Crystal, Space group, Case, Functional, Remark, Result, measured
Bi2Te2Se, -, "neutral Bi_Te defect in a sheet, biaxial strain ε∥ = -1%, cell size 35 atoms", PBEsol, doubtful, net spin moment of the cell 1 μB; largest spin moment on one atom 0.138 μB, -
(11-20)-oriented ZnCo surface, No. 187, 6.4-Å-thick slab, PBEsol, -, net moment 0.67 μB/atom, -
(010)-oriented VTiSi4 surface, No. 38, 3.5-Å-thick slab, PBE, -, density of states within about 0.2 eV of the Fermi level 1.157 states/eV per atom, -
SrCdSi3, I4mm, -, PBE, -, volume 21.6 Å³/atom, -
(11-20)-oriented ordered Sn0.5Si1.5GeC surface, No. 156, 5.5-Å-thick slab, PBE, -, work function 4.71 eV, -
(11-20)-oriented ordered CrAs0.5Sb0.5 surface, No. 187, 3.8-Å-thick slab, PBE, -, surface energy 0.65 J/m2, -
AuPd, -, "slab model of the (110) surface, ~10 Å slab cut parallel to {100} of the cubic parent structure, with Ag occupying the outermost Au sites", PBEsol, -, mean distance to the nearest neighbour 2.769 Å; height between the outermost atoms 7.998 Å; distance from a replaced site to the nearest atom of the rest of the film 2.811 Å, -
Ru2CoNi, Pmmm, "Fe substituting for Ru, 25% Fe", RPBE, -, density of states within about 0.4 eV of the Fermi level 1.305 states/eV per atom; spin polarisation near the Fermi level -2.90 %; net spin moment of the cell 4.812 μB; largest spin moment on one atom 2.420 μB, -
B2 ruthenium aluminide, No. 221, "neutral B_i defect, 32-site supercell, μ_Al at the Al-rich limit", PBEsol, -, defect formation energy 0.92 eV, -
Ti4Al2CN, P-3m1, "(11-20) surface, 6.1 Å film", PBE, -, theoretical band gap 0.00 eV, -
Pb4TeSe3, Pm-3m, -, PET-OMAD-S (machine-learned potential), -, energy of formation -0.47 eV/atom, -
InBP2, R3m, "(11-20) surface, 7.4 Å film", PBE, -, theoretical band gap 0.60 eV, -
Pb4Pd, No. 68, -, PBEsol, -, density 11.56 g/cm³; mean distance to the nearest neighbour 2.863 Å; lattice constant a 6.709 Å; lattice constant b 12.20 Å; lattice constant c 6.568 Å; mean distance from Pd to its 8 nearest neighbours 2.883 Å, -
gallium(II) sulfide (GaS), No. 166, "isolated sheet, 1L", LDA, -, ionization energy 6.45 eV, GaS (P63/mmc): ionisation energy 6.5 eV (ultraviolet photoemission in ultrahigh vacuum)
LaNi2P2, I4/mmm, "(100) surface, 5.9 Å film", r2SCAN, -, surface energy 1.40 J/m2, -
SrH4O3, Pmc21, "sheet, 2 layers", PBE+D3(BJ), -, ionization energy 6.28 eV, -
InY7O12, No. 6, -, SevenNet-0 (machine-learned potential), -, highest zone-centre vibration of the computed cell 603.6 cm⁻¹, -
chalcopyrite CuInS2, I-42d, "(110) surface, 3.9 Å film", PBE, -, ionization energy 5.39 eV, CuInS2 (I-42d): ionisation energy 5.05 eV
GeSi4C, No. 156, "neutral V_Ge defect, pure-element reservoirs, 24-atom supercell", MACE-MPA-0 (machine-learned potential), -, defect formation energy 0.61 eV, -
CdMnSSe, R3m, "(11-20) surface, 7.6 Å film", PBE, not the ground state, work function 4.42 eV, -
InAlSbBi, No. 160, -, PBE, -, lattice constant a 4.624 Å; lattice constant c 22.61 Å, -
TiHfCO, No. 160, "Sn_Ti defect, sublattice concentration 1/7", r²SCAN+rVV10, doubtful: it includes the strain energy of another functional's geometry, substitution energy 4.57 eV, -
ordered GaTe0.25Se0.25S0.5, No. 6, -, LDA, doubtful: it relaxed to a cell whose proportions differ from the given one's by over 8%, energy of formation -0.49 eV/atom, -
Ge2STe, Cm, "(010) surface, 4.0 Å film", HSE06@PBE, -, electron affinity 3.71 eV, -
Al2InScO6, No. 164, "Zn_Al defect, sublattice concentration 1/6", SevenNet-0+D3(BJ) (machine-learned potential), -, substitution energy 4.95 eV, -
ordered CsMg0.5Cd0.5Br3, No. 164, -, r2SCAN, -, volume 34.2 Å³/atom, -
SnPbCs2I3Cl3, No. 47, -, PBE, -, mean distance from I to its 2 nearest neighbours 3.154 Å, -
ordered In0.5Ga0.5As, No. 31, -, PET-OMat-S (machine-learned potential), -, volume 26.7 Å³/atom, -
ordered HfTa1.5Nb0.5C3, No. 6, -, optB88-vdW, -, density of states within about 0.4 eV of the Fermi level 0.288 states/eV per atom, -
CdZnTe2, P3m1, "Bi substituting for Cd (site 1 of 3), 1 in 9", LDA, doubtful: it includes the strain energy of another functional's geometry, substitution energy 2.05 eV, -
MoTaS3Se, No. 156, "neutral Mo_Se defect, pure-element reservoirs, 24-atom supercell", PET-MAD-S 1.6 (machine-learned potential), doubtful: it includes the strain energy of another functional's geometry, defect formation energy 3.92 eV, -
TiNbCo4, F-43m, "neutral Nb-on-Ti antisite, 24-atom cell, from the pure elements", PET-OMat-S (machine-learned potential), -, defect formation energy 0.51 eV, -